Calculated properties

La<sub>4</sub>Se<sub>7</sub>S (P1, No. 1), (001) face by band alignment in G0W0 (on r2SCAN's bands) => G0W0 ionization potential of the most stable surface 5.66 eV, electron affinity from one-shot GW 4.87 eV
NbS<sub>2</sub>Br<sub>2</sub> (C2/m, No. 12) by r2SCAN+rVV10 => formation energy -1.01 eV/atom
TaHfC<sub>2</sub> (R-3m, No. 166), B interstitial by r²SCAN => binding energy of an extra boron atom to the host lattice -3.03 eV, ΔV<sub>rel</sub>(B_i) 7.9 Å^3, net spin moment change of the simulation cell after inserting one boron atom 0.00 μ_B
RhSi<sub>31</sub>B<sub>16</sub>P<sub>16</sub> (C2, No. 5) by r²SCAN => bulk modulus 126 GPa
Zr<sub>2</sub>Se<sub>2</sub>S (C2/m, No. 12) by r²SCAN => D<sub>calc</sub> 5.56 g cm⁻³, E<sub>compound</sub> − E<sub>competing</sub> phases 20 meV per atom, cohesive energy per atom 5.55 eV/atom, DOS(E<sub>F</sub>) 0.50 per eV per atom
MnCoB3 (Cmcm) by r²SCAN => D<sub>calc</sub> 6.30 g cm⁻³, E<sub>compound</sub> − E<sub>competing</sub> phases 26 meV per atom, cohesive energy per atom 5.57 eV/atom, DOS(E<sub>F</sub>) 0.30 per eV per atom
Al<sub>2</sub>W<sub>3</sub>Si<sub>4</sub> (C2, No. 5) by r2SCAN, from the Fermi surface => ⟨ħω_p⟩ 2.80 eV
γ-dicalcium silicate (Pnma, No. 62) by G0W0@r2SCAN => computed direct QP gap (G₀W₀+SOC) 7.37 eV, computed G0W0+SOC direct–fundamental gap difference 0.14 eV
LuTi2Ga4 (I4/mmm) by r²SCAN => computed bandgap energy 0.00 eV
GaTaCo<sub>2</sub> (Fm-3m, No. 225) by r2SCAN+rVV10 => volume per atom 12.8 Å³/atom [lab value: volume = 12.99 Å³/atom (diffraction)]
Al<sub>2</sub>Ca<sub>3</sub>P<sub>4</sub> (C2/c, No. 15) by the study of doping limits (r2SCAN, against HSE06's band edges) => n-type doping limit (E<sub>CBM</sub> − E<sub>F</sub>) -0.19 eV, VBM-referenced Fermi energy at the hole-doping limit -0.22 eV, lesser of the p-type doping limit above E<sub>V</sub> and the n-type doping limit below E<sub>C</sub> -0.22 eV
Lu<sub>2</sub>CaS<sub>4</sub> (Pnma, No. 62) by HSE => computed E<sub>g</sub> (direct) 2.44 eV, computed band-gap energy (incl. SOC) 2.43 eV